{"compound": "LiO3Br", "space_group": "R3m", "method": "GGA-PBEsol", "elastic stiffness c44 [GPa]": 4.16}
{"compound": "rock-salt RbF", "space_group": "Fm-3m", "method": "GGA-PBE", "polycrystalline shear modulus in the Voigt-Reuss-Hill approximation [GPa]": 13.32, "Hill-averaged Young's modulus [GPa]": 33.97, "elastic stiffness c11 [GPa]": 50.28, "elastic stiffness c12 [GPa]": 12.64, "elastic stiffness c44 [GPa]": 10.53, "observed": "shear modulus = 12.74 GPa (rock salt, single crystal, 300 K, Hill average from single-crystal constants, ultrasonic pulse), Young's modulus = 33.35 GPa (NaCl structure, polycrystal, 298 K, Voigt-Reuss-Hill average of single-crystal constants, from single-crystal elastic constants), C11 = 55.25 GPa (300 K), C12 = 12.5 GPa (rock salt, single crystal), C44 = 9.5 GPa (rock-salt)"}
{"compound": "Nb3Sb", "space_group": "Pm-3n", "system": "-2.4% uniaxial strain along [001]", "method": "GGA-PBEsol", "calculated density [g/cc]": 9.367, "average distance from each atom to its closest neighbor [Å]": 2.668, "minimum first-shell coordination distance d_min of Nb [Å]": 2.556, "longest Nb–neighbour distance in the first coordination sphere [Å]": 3.215, "average transverse strain [%]": 0.643, "observed": "unstrained Nb3Sb (β-W, Pm-3n): density = 9.126 g/cm³"}
{"compound": "rhombohedral VNbCN", "space_group": "R3m, rhombohedral", "method": "r²SCAN", "in-plane ρλ product [10⁻¹⁶ Ω m²]": 7.892, "ρλ figure of merit for c-axis transport [10⁻¹⁶ Ω m²]": 16.58}
{"compound": "orthorhombic tantalum monoboride", "space_group": "Cmcm, orthorhombic", "method": "r²SCAN", "frequency of the lowest Γ-point optical mode (negative values denote imaginary frequencies) [cm^-1]": 167.5}
{"compound": "tetragonal HfTaTi2N4", "space_group": "I-4m2, tetragonal", "method": "r²SCAN", "bulk modulus B [GPa]": 302}
{"compound": "cubic ordered Hf0.25Zr0.75NiSn", "space_group": "P-43m, cubic", "method": "PET-OMAD-S (machine-learned potential)", "bulk modulus B [GPa]": 126}
{"compound": "layered hexagonal MgMoN2", "system": "pressurized to 16 GPa", "method": "HSE06@PBE", "calculated bandgap [eV]": 1.50}
{"compound": "fluorite-type strontium chloride", "space_group": "Fm-3m, cubic", "system": "pressurized to 3 GPa", "method": "r²SCAN", "calculated bandgap [eV]": 5.99, "observed": "SrCl2 (Fm-3m) at ambient pressure: band gap = 7.5 eV (Cl K and L2)"}
{"compound": "hcp La", "space_group": "P63/mmc", "system": "at 4 GPa", "method": "GGA-PBEsol", "in-plane ρλ product [10⁻¹⁶ Ω m²]": 7.617, "ρλ figure of merit for c-axis transport [10⁻¹⁶ Ω m²]": 5.854}
{"compound": "cubic Sr2Si", "space_group": "Fm-3m", "method": "PET-MAD-S 1.6 (machine-learned potential)", "cell volume per atom [Å^3/atom]": 36.6, "observed": "Sr2Si (Pnma): volume = 33.35 Å³/atom (diffraction)"}
{"compound": "tetragonal dimanganese boride", "space_group": "I4/mcm, tetragonal", "method": "r²SCAN", "electronic density of states near the Fermi level (within about 0.2 eV) [states/eV per atom]": 0.776}
{"compound": "orthorhombic Ca2Pd2Ag", "space_group": "Immm, orthorhombic", "method": "GGA-PBEsol", "unit-cell parameter a [Å]": 4.472, "lattice parameter b [Å]": 5.673, "cell parameter along the c axis [Å]": 8.374, "calculated density [g/cc]": 6.266, "average distance from each atom to its closest neighbor [Å]": 2.768}
{"compound": "beta-LiAg", "space_group": "Pm-3m, cubic", "system": "biaxially strained by -1% in the (110) plane", "method": "GGA-PBEsol", "electron-phonon resistivity at 300 K [uOhm cm]": 7.0}
{"compound": "rhombohedral lanthanum aluminate", "system": "pressurized to 1.5 GPa", "method": "GGA-PBEsol", "cell volume per atom [Å^3/atom]": 10.7, "observed": "LaAlO3 (R-3c) at ambient pressure: volume = 10.85 Å³/atom (diffraction)"}
{"compound": "hexagonal LaAg3B2", "space_group": "P6/mmm, hexagonal", "system": "with the lattice vectors of LaRh3B2", "method": "r²SCAN", "calculated bandgap [eV]": 0.00}
{"compound": "tetragonal ordered Sc0.5Al0.5N", "space_group": "P-4m2, tetragonal", "system": "(001) plane strained biaxially by +2%, remaining dimensions unchanged", "method": "GGA-PBE", "E(ε) − E(0) [meV per atom]": 10.17, "⟨σ∥⟩ (tension positive) [GPa]": 6.387}
{"compound": "rhombohedral Cd2TiSnO6", "space_group": "R3, rhombohedral", "method": "GGA-PBEsol", "hole effective mass mh* harmonically averaged over directions [mₑ]": 1.248, "polycrystalline shear modulus in the Voigt-Reuss-Hill approximation [GPa]": 47.06, "Hill-averaged Young's modulus [GPa]": 128.0, "max. Γ phonon freq. (computed cell) [cm^-1]": 636.3, "ΔE_mix vs. R-3 CdTiO3 and R-3 CdSnO3 [meV per atom]": 26.93, "Poisson's ratio from the Hill-averaged bulk and shear moduli": 0.360}
{"compound": "TaTiWC3", "space_group": "I4mm", "method": "GGA-PBEsol", "electronic density of states near the Fermi level (within about 0.2 eV) [states/eV per atom]": 0.306, "polycrystalline shear modulus in the Voigt-Reuss-Hill approximation [GPa]": 217.1, "Hill-averaged Young's modulus [GPa]": 534.5, "elastic stiffness c11 [GPa]": 627.2, "elastic stiffness c12 [GPa]": 267.9, "elastic stiffness c13 [GPa]": 123.5}
{"compound": "cubic ordered Hf0.75Ti0.25N", "space_group": "Pm-3m, cubic", "method": "GGA-PBE", "electronic density of states near the Fermi level (within about 0.2 eV) [states/eV per atom]": 0.364}
{"compound": "zinc-blende cadmium telluride", "space_group": "F-43m, cubic", "system": "biaxially strained by +1.5% in the (001) plane", "method": "PW91", "hole effective mass mh* harmonically averaged over directions [mₑ]": 0.135, "observed": "unstrained CdTe (zincblende, F-43m): hole mass = 0.66 m_e"}
{"compound": "MoRu2", "space_group": "I4/mmm", "method": "r²SCAN", "in-plane ρλ product [10⁻¹⁶ Ω m²]": 4.190, "ρλ figure of merit for c-axis transport [10⁻¹⁶ Ω m²]": 5.262}
{"compound": "tetragonal ordered AlP0.75As0.25", "space_group": "P-4m2, tetragonal", "system": "with the lattice vectors of Ga4P3As", "method": "HSE06@PBE", "calculated bandgap [eV]": 2.05}
{"compound": "C54-titanium disilicide", "method": "r²SCAN", "electronic density of states near the Fermi level (within about 0.2 eV) [states/eV per atom]": 0.342, "free-carrier plasma energy averaged over all directions [eV]": 5.326, "ρ0λ averaged over transport directions [10⁻¹⁶ Ω m²]": 12.12, "observed": "plasma energy = 4.2 eV (Drude fit to optical constants)"}
{"compound": "B11 ZrAg", "method": "GGA-PBEsol", "cell volume per atom [Å^3/atom]": 19.4, "observed": "volume = 19.85 Å³/atom (diffraction)"}
{"compound": "fluorite-type PtSn2", "method": "rSCAN", "electronic density of states near the Fermi level (within about 0.2 eV) [states/eV per atom]": 0.315, "mean Fermi velocity ⟨vF⟩ [10⁵ m/s]": 9.573}
{"compound": "hexagonal W2BSi", "space_group": "P-6m2, hexagonal", "system": "with the lattice vectors of W2CSi", "method": "r²SCAN", "in-plane ρλ product [10⁻¹⁶ Ω m²]": 12.09, "ρλ figure of merit for c-axis transport [10⁻¹⁶ Ω m²]": 5.665}
{"compound": "zinc-blende GaP", "space_group": "F-43m", "system": "+1.6% biaxial strain in the (001) plane, other dimensions held", "method": "GGA-PBE", "hole effective mass mh* harmonically averaged over directions [mₑ]": 0.176, "E(ε) − E(0) [meV per atom]": 5.711, "⟨σ∥⟩ (tension positive) [GPa]": 2.638, "observed": "unstrained GaP (F-43m): hole mass = 0.6 m_e (single value)"}
{"compound": "pyrite-type ruthenium diselenide", "system": "pressurized to 3 GPa", "method": "GGA-PBEsol", "cell volume per atom [Å^3/atom]": 17.0, "observed": "RuSe2 (Pa-3) at ambient pressure: volume = 17.42 Å³/atom (diffraction)"}
{"compound": "trigonal magnesium germanium nitride", "space_group": "P3m1, trigonal", "method": "HSE", "calculated bandgap [eV]": 1.45, "observed": "MgGeN2 (Pna21): band gap = 4.28 eV (film, optical transmittance)"}
{"compound": "hexagonal AgBaAs", "space_group": "P-6m2, hexagonal", "method": "LDA", "calculated bandgap [eV]": 0.00}
{"compound": "zinc-blende aluminum phosphide", "space_group": "F-43m, cubic", "system": "pressurized to 4 GPa", "method": "GGA-PBEsol", "elastic stiffness c44 [GPa]": 60.46, "Poisson's ratio from the Hill-averaged bulk and shear moduli": 0.307, "speed of sound (longitudinal, polycrystalline) [km s⁻¹]": 8.161, "polycrystalline transverse sound velocity [km s⁻¹]": 4.305, "Debye temperature from elastic constants [K]": 531.6, "observed": "AlP (F-43m) at ambient pressure: Debye temperature = 687 K (300 K)"}